First-principles data

MACE-MPA-0+D3(BJ) (machine-learned potential) run on SrNbNO2 (space group #46), pressure: 15 GPa finished: atomic volume = 12 Å^3/atom
PET-OMat-S (machine-learned potential) run on CaFeAuSi2 (space group I-4m2) (remark: not the ground state) finished: bulk modulus = 88 GPa
SevenNet-0+D3(BJ) (machine-learned potential) run on zirconium titanium vanadium sulfide (Zr2TiVS8) (space group #164) finished: frequency of the lowest Γ-point optical mode (negative values denote imaginary frequencies) = 21.50 1/cm
DFT-PBEsol run on strontium magnesium silver silicide (SrMg2AgSi) (space group #107) finished: ΔEf = -0.3 eV per atom
DFT-r2SCAN run on AgCuIn2Se2Te2 (space group #5) finished: ΔEf = -0.4 eV per atom
GFN1-xTB (tight binding) run on GeSi5 (space group #164), +1% strain applied along the [0001] axis finished: calculated electronic band gap = 0.5 eV
DFT-PBEsol run on La2Co2PbGe3Si2 (space group #46) finished: mean density of states in a window of roughly ±0.4 eV centred on EF = 0.383 states/eV per atom, ΔE vs. C2 order = -5.305 meV per atom
DFT-HSE06 run on TaAlGe (space group Cmcm) (remark: doubtful: it includes the strain energy of another functional's geometry) finished: ΔEf = -0.3 eV per atom
PBEsol+DMFT run on niobium tin oxide (NbSnO4) (space group #65) finished: largest lasting magnetic moment of any d shell in the paramagnetic regime = 0.260 μB, highest instantaneous on-site magnetic moment of the d electrons = 1.440 μB, quasiparticle mass renormalization = 1.250
MACE-MPA-0 (machine-learned potential) run on Ir5Ni2Si2Ge2 (space group #156) finished: frequency of the lowest Γ-point optical mode (negative values denote imaginary frequencies) = 35.90 1/cm
HISS run on Y4BSeS2 (space group Cmmm) finished: mean density of states in a window of roughly ±0.4 eV centred on EF = 0.219 states/eV per atom
DFT-HSE06 run on LaYSbBi (space group R3m) finished: mean density of states in a window of roughly ±0.2 eV centred on EF = 0.097 states/eV per atom, G_Hill = 33.74 GPa, polycrystalline Young's modulus (Hill) = 84.56 GPa, C11 = 100.2 GPa, C12 = 29.66 GPa, C13 = 41.82 GPa
PET-OMat-S (machine-learned potential) run on yttrium copper silicide (YCuSi) (space group #129) finished: atomic volume = 18 Å^3/atom [expt.: YCuSi (P63/mmc): volume 18.49 Å³/atom (diffraction)]
DFT-PBEsol run on Cd4HgS4Te (space group Cm), +1.6% biaxial strain in the (001) plane, other dimensions held finished: avg. in-plane stress (+ = tension) = 1.852 GPa
PET-OMat-S (machine-learned potential) run on calcium palladium silver silicide (CaPdAgSi2) (space group #119) finished: ΔEf = -0.5 eV per atom
DFT-r2SCAN run on calcium yttrium selenide (CaYSe2) (space group #166) finished: ρ = 4.805 g/cc, average nearest-neighbor distance = 2.908 Å
DFT-HSE06 run on Rb3Cs3Cd6AsP5 (space group #157) finished: conduction-band effective mass = 0.09 m_e
DFT-PBEsol run on Y2Pt intermetallic (space group #62), (100)-plane biaxial strain: +1% finished: mean density of states in a window of roughly ±0.4 eV centred on EF = 0.927 states/eV per atom, elastic strain energy = 1.489 meV per atom, avg. in-plane stress (+ = tension) = 1.150 GPa
DFT-PBEsol run on yttrium scandium nitride (YScN2) (space group #12), -4.5% [010] uniaxial strain, lateral dimensions fixed finished: elastic strain energy = 32.59 meV per atom, stress along the uniaxial loading direction (positive for tension) = -18.75 GPa
DFT-r2SCAN run on RbRuS2 (space group C2/c), at 3 GPa finished: length of lattice vector a = 6.901 Å, cell parameter along the b axis = 11.00 Å, unit-cell edge length c = 5.435 Å, ρ = 4.398 g/cc, average nearest-neighbor distance = 2.495 Å, shortest Rb–neighbor distance in the first coordination shell = 3.270 Å
HSE06+D3 run on Ge8H19AlCl2N2 (space group #4) finished: average distance from the Ge site to its first coordination shell = 1.658 Å
DFT-PBEsol run on CsAgBr2I (space group #139) (remark: doubtful; without LO-TO splitting) finished: ω_max(Γ) = 179 1/cm
TM run on Ir3Ni intermetallic (space group #166) finished: mean density of states in a window of roughly ±0.2 eV centred on EF = 1.191 states/eV per atom, average vF = 4.341 10⁵ m/s, near-EF spin polarization = -13.12 %, maximum atom-resolved spin moment = 0.304 μB
MACE-MPA-0 (machine-learned potential) run on ordered Ga0.4Al0.6P0.2As0.8 (space group #44) finished: Debye temperature from elastic wave velocities = 354.6 K
DFT-r2SCAN run on barium indium oxide (Ba2In2O5) (space group #14) finished: avg. NN distance at the In site (4 neighbors) = 2.050 Å
MACE-MPA-0 (machine-learned potential) run on Mn3Fe3Ga2 intermetallic (space group #47) finished: G_Hill = 50.00 GPa, polycrystalline Young's modulus (Hill) = 132.9 GPa, Poisson's ratio (Hill) = 0.329, longitudinal sound velocity vl (polycrystalline) = 5.024 km/s, S-wave velocity of the polycrystalline material = 2.538 km/s, Debye temperature from elastic wave velocities = 363.9 K
PBEsol+DMFT run on palladium gallium bromide (PdGaBr6) (space group #2) finished: calculated electronic band gap = 0.0 eV
DFT-r2SCAN run on Ti2FeIr2PdTl2 (space group P-4m2), on the lattice of Ti2FeIr2PdAl2 finished: net spin moment = 0.1 Bohr magnetons per atom
DFT-PBEsol run on ordered Na2Al0.5Ga0.5F5 (space group #12), shear strain of +5.4% between the [100] and [010] directions finished: median photon energy of the optical transitions = 14.45 eV, elastic strain energy = 2.011 meV per atom, shear component of the stress tensor = 0.829 GPa
DFT-PBEsol run on rubidium rhodium hydride (Rb3RhH6) (space group #225), pressure: 1.5 GPa finished: conduction-band effective mass = 0.53 m_e
DFT-PBEsol run on TaAlRu intermetallic (space group #51) finished: mean density of states in a window of roughly ±0.4 eV centred on EF = 0.624 states/eV per atom, G_Hill = 80.46 GPa, polycrystalline Young's modulus (Hill) = 212.2 GPa, Poisson's ratio (Hill) = 0.319, longitudinal sound velocity vl (polycrystalline) = 5.197 km/s, S-wave velocity of the polycrystalline material = 2.680 km/s
r²SCAN+D3(BJ) run on AlPGeS (space group #156) finished: directional harmonic mean hole mass ⟨1/mh*⟩⁻¹ = 0.451 m_e, G_Hill = 23.92 GPa, polycrystalline Young's modulus (Hill) = 59.23 GPa, C11 = 142.6 GPa, C12 = 32.17 GPa